At the PBEsol level, cubic scandium(III) fluoride (uniaxially strained by -3% along [110]) shows a static dielectric constant of 8.1.
According to PBEsol, barium strontium chloride (Ba2SrCl6) (space group P-62m) has a static dielectric constant of 10.2.
At the r2SCAN level, Rb3NbO8 (space group I-42m) (on the lattice of K3NbO8) shows a static dielectric constant of 6.5.
At the PBEsol level, La4AlSiNO8 (space group P21/c) shows a static dielectric constant of 15.8.
At the PBEsol level, Mg4S2SeTe (space group P3m1) (-1% biaxial strain in the (0001) plane) (remark: doubtful) shows a static dielectric constant of 7.5.
According to PBEsol, sodium zinc arsenate (space group I-4) has a static dielectric constant of 7.0.
According to PBEsol, HgPbBaO2I2 (space group Cm) has a static dielectric constant of 17.5.
According to PBEsol, strontium platinum oxide (SrPtO3) (space group P6_322) has a static dielectric constant of 9.5.
At the PBEsol level, KSbF6 (space group Fm-3m) shows a static dielectric constant of 3.2.
According to PBEsol, indium aluminum arsenide (InAl2As3) (space group Imm2) (uniaxially strained by -1% along [001]) (remark: doubtful) has a static dielectric constant of 13.2.
At the PBEsol level, LiBGeO4 (space group I-4) (biaxially strained by +1% in the (110) plane) shows a static dielectric constant of 6.6. As measured, unstrained LiBGeO4 (I-4) has a static permittivity of 6.28 (polycrystal, 97% dense, Hakki-Coleman microwave resonator).
At the PBEsol level, LaGaB2O6 (space group R-3) shows a static dielectric constant of 16.6.
At the PBEsol level, cesium hexafluorostannate(IV) (space group Fm-3m) shows a static dielectric constant of 7.2.
According to PBEsol, hafnium germanate (space group Cmmm) has a static dielectric constant of 20.4.
At the PBEsol level, cesium uranium sulfide (Cs2US4) (space group I4/mmm) (remark: doubtful) shows a static dielectric constant of 18.9.
At the PBEsol level, NaH6PO6 (space group P2_12_12_1) (external pressure of 5 GPa) shows a static dielectric constant of 7.0.
At the PBEsol level, rubidium lutetium telluride (RbLuTe2) (space group P6_3/mmc) shows a static dielectric constant of 13.1.
According to PBEsol, lanthanum pyrosilicate (space group P2_1) has a static dielectric constant of 30.6.
At the PBEsol level, CoCs2SeSF (space group Cm) (remark: doubtful: it relaxed to a cell whose proportions differ from the given one's by over 8%) shows a static dielectric constant of 14.4.
According to r2SCAN, RbKTe5 (space group Cm) (remark: doubtful) has a static dielectric constant of 22.2.
At the PBEsol level, β-sodium azide shows a static dielectric constant of 4.9. Experimentally, it has a static permittivity of 6.4.
At the SG4 level, LiNbCoAl intermetallic (space group F-43m) (remark: doubtful) shows a static dielectric constant of 45.5.
According to PBEsol, bismuth copper silver oxide (Bi2CuAgO4) (space group P-6m2) (remark: doubtful) has a static dielectric constant of 51.9.
According to PBEsol, calcium zinc oxide (CaZn2O3) (space group P3m1) (remark: doubtful) has a static dielectric constant of 9.8.